DFT results

compound & space group & system & theory & remark & result & experiment \\
\hline
monoclinic MgZnO₂ & C2/m & at 4 gigapascals & DFT-PBEsol & - & effective mass of electrons 0.28 m₀ & - \\
Cs2LiRhF6 & Fm-3m & - & DFT-r2SCAN & - & formation enthalpy -2.63 eV per atom & - \\
cubic TaMnCoAl & F4̄3m & +1.6% biaxial strain parallel to (110) & DFT-PBEsol & - & average volume per atom 12.9 Å³/atom & - \\
B2 FeSi & - & - & DFT-r2SCAN & - & lattice parameter a 2.729 angstrom; mass density 6.859 g/cc; average nearest-neighbor distance ⟨dNN⟩ 2.363 angstrom & FeSi (P213): density = 6.1 g/cm³; FeSi (Pm-3m): a = 2.77 Å (film, X-ray diffraction) \\
rhombohedral ZnCrF₆ & R3̄ & - & DFT-PBEsol & - & formation enthalpy -2.39 eV per atom & - \\
MgTa5O12 & C2 & - & r2SCAN+D3(BJ)-ATM & - & density of states within about 0.4 eV of the Fermi energy 0.160 states/eV per atom & - \\
rhombohedral Ca₄ZnPb₂ & R3̄m & - & PET-MAD-S 1.6 (machine-learned potential) & without LO-TO splitting & ω_max(Γ) 169 cm^-1 & - \\
hexagonal ZrNbGaC & P6̄m2 & P6̄m2 chemical order, 0% hetero-pairs & PBEsol+DMFT & - & largest local d moment surviving at long times in the paramagnet 0.095 Bohr magnetons; highest instantaneous on-site magnetic moment of the d electrons 1.701 Bohr magnetons; quasiparticle mass renormalization 1.046 & - \\
orthorhombic Co₅Al & Amm2 & without spin polarization & DFT-PBEsol & - & density of states within about 0.2 eV of the Fermi energy 2.156 states/eV per atom & - \\
rhombohedral Zn₃InAlSe₆ & R3 & - & GW (G0W0 from HSE06) & - & computed bandgap 2.83 eV & - \\
tetragonal Ni₇GaAs₂ & I4/mmm & - & DFT-r2SCAN & - & formation enthalpy -0.27 eV per atom & - \\
β-PbO₂ & P4₂/mnm & +0.5% biaxial strain parallel to (110) & MACE-MPA-0 (machine-learned potential) & - & average volume per atom 15.0 Å³/atom & unstrained PbO2 (P42/mnm): volume = 13.87 Å³/atom (diffraction) \\